DFT results

Formula & Symmetry & Case & Method & Result & experimental value \\
\hline
NbAs & I4_1md, tetragonal & - & rev-vdW-DF2 & volume 17.9 Å^3/atom & volume = 17.39 Å³/atom (diffraction) \\
CuBaF3 & Pm-3m & - & SevenNet-0 (machine-learned potential) & ΔEf -2.57 eV/atom & - \\
CoNiO2 & P2/m, monoclinic & -3% biaxial strain in the (010) plane, other dimensions held & PBE & ⟨dNN⟩ 2.063 Å; shortest center-to-vertex distance in the Co coordination polyhedron 2.063 Å; d_max from Co to its first coordination shell 2.063 Å & - \\
Ti2HfCN2 & P3m1, trigonal & - & WC & N(E) within ~0.2 eV of EF 0.371 states/eV per atom & - \\
MnFe2Pd4Ni5 & Pmm2, orthorhombic & +2% biaxial strain in the (001) plane & PBEsol & d_max from Ni to its first coordination shell 2.679 Å; strain perpendicular to the (001) plane -2.293 % & - \\
TaSi5C6 & R3 & - & PBE & volume 11.1 Å^3/atom & - \\
cubic Li3Bi & Fm-3m, cubic & - & GW (G0W0@PBE) & calculated direct band gap 1.681 eV & - \\
Ga2InN3 & P-3m1 & - & LDA & volume 10.3 Å^3/atom & - \\